First-principles data

1. rhombohedral BaTiO3 (R3m): PBEsol volume 13 Å³ per atom [measured: volume = 12.84 Å³/atom (diffraction)]
2. SrFe2P2 (I4/mmm): r2SCAN+rVV10 largest atomic moment 2.37 μB, magnetisation 0.00 T, size of the spin polarisation at Fermi level 0.0 %, lead of parallel spins over the best other order -147 meV per magnetic atom
3. LiPt3Sn2 (P6/mmm): phonons alone in PBEsol, at 300 K mean free path of electrons at 300 K 18.5 nm
4. HfTaTe6 (Pm): r2SCAN+rVV10 spin polarisation of the current, negative for the minority spin 0.0 %, root-mean-square Fermi velocity 9.13 10⁵ m/s, lowest plasma frequency of any direction 0.96 eV, resistivity times mean free path 29.4 10⁻¹⁶ Ω m², resistivity times mean free path, along the best axis 12.7 10⁻¹⁶ Ω m², resistivity times mean free path, along the worst axis 195.4 10⁻¹⁶ Ω m²
5. LiN2 (P6_3/mmc): r2SCAN density 2.06 g/cm³, energy above competing phases -16 meV/atom, cohesive energy 4.00 eV/atom, states at Fermi level 0.35 per eV per atom
6. defect chalcopyrite ZnGa2Te4 (I-4): r2SCAN+rVV10 formation energy -0.4 eV per atom
7. Lu3GaZr2F20 (P1): r2SCAN, of the electrons alone, at long wavelengths refractive index 1.490, birefringence 0.009
8. KMo3S3 (P6_3/m), wavelength: 633, thickness: 10: r2SCAN+rVV10 least plasma energy over polarisations 0.04 eV, width of the clear window above the lowest plasmon 1.19 eV, reflectance at 633 nm 34 %, plasmonic quality −ε1/ε2 at 633 nm 0.00, lightness L* 67, redness a* 0.00
9. Mo2CuAl5 (P-4m2): r2SCAN volume 14 Å³ per atom
10. YNi2 (I4/mmm): r2SCAN density 6.91 g/cm³, energy above competing phases 59 meV/atom, cohesive energy 4.79 eV/atom, states at Fermi level 0.46 per eV per atom
11. ScSbO4 (P2/c): HSE06 theoretical least direct gap 4.93 eV, density 5.50 g/cm³
12. C15 HfZn2: r2SCAN+rVV10 volume 16 Å³ per atom [measured: volume = 16.34 Å³/atom (diffraction)]
13. Ti2Au2Cd9 (I4/mmm): r2SCAN+rVV10 theoretical band gap 0.0 eV
14. K2ZrGeSe4 (I-42m): r2SCAN theoretical band gap 2.1 eV
15. MoRuGa6 (Cmmm): r2SCAN theoretical band gap 0.1 eV
16. Ag2TaSbO6 (R-3): r2SCAN formation energy -1.7 eV per atom
17. ErNb4C5 (P6_3/mmc): r2SCAN bulk modulus 267 GPa
18. magnesite (MgCO3) (R-3c), temperature: 300: Boltzmann equation in PET-MAD (on a structure that the potential relaxed and DFT didn't) mean lattice thermal conductivity at 300 K by the Boltzmann equation in a learned potential 17.40 W/(m K), lattice thermal conductivity in its best direction at 300 K by the Boltzmann equation in a learned potential 18.10 W/(m K), lattice thermal conductivity in its worst direction at 300 K by the Boltzmann equation in a learned potential 17 W/(m K), ratio of the best direction's lattice thermal conductivity to the worst's at 300 K by the Boltzmann equation in a learned potential 1.06, mean lattice thermal conductivity with one isotope of each element at 300 K by the Boltzmann equation in a learned potential 17.80 W/(m K), mean width of the phonons, as a share of their frequency, at 300 K by the Boltzmann equation in a learned potential 1.0 % [measured: thermal conductivity = 7.32 W/(m K) (polycrystal, 99% dense, 308 K, steady state)]
19. SrTi2N3 (Immm): r2SCAN formation energy -1.7 eV per atom
20. sulvanite-type copper vanadium telluride: HSE06 theoretical least direct gap 1.35 eV
21. Li2BC (R3m): PBE volume 10 Å³ per atom
22. dihafnium selenide (Hf2Se) (R3m): r2SCAN net magnetic moment 0.0 μB per atom
23. potassium lanthanum sulfide (KLaS2) (R-3m): r2SCAN+rVV10 density 3.51 g/cm³, energy above competing phases -108 meV/atom, cohesive energy 5.03 eV/atom
24. Ti2GaN (P63/mmc): r2SCAN formation energy -1.3 eV per atom
25. Pt4Hg2Si (P4/mmm): r2SCAN volume 17 Å³ per atom
26. BaAgO2 (P4/mmm): r2SCAN, from the optical spectrum plasma energy of the free electrons 4.29 eV
27. Zr6CoAl2 (P-62m): r2SCAN width of the hyperbolic range of photon energy 0.00 eV, chroma C* 3, lightness L* 78, redness a* 3, yellowness b* 0.00, least plasma energy over polarisations 2.20 eV
28. lithium magnesium germanate (Li2MgGeO4) (C2/m): PBEsol net magnetic moment 0.0 μB per atom
29. MgBeIn2Te5 (P1): r2SCAN electronic permittivity by r2SCAN 7.64
30. NaBCl4 (I4_1/a): r2SCAN volume 25 Å³ per atom
31. potassium tetraperoxoniobate (K3Nb(O2)4) (I-42m): r2SCAN largest longitudinal piezoelectric stress coefficient 0.38 C/m², largest transverse coefficient e31,f of a clamped film 0.88 C/m², hydrostatic piezoelectric coefficient 0.0 pC/N
32. BaIn2PoO6 (R3): HSE06 theoretical band gap 4.3 eV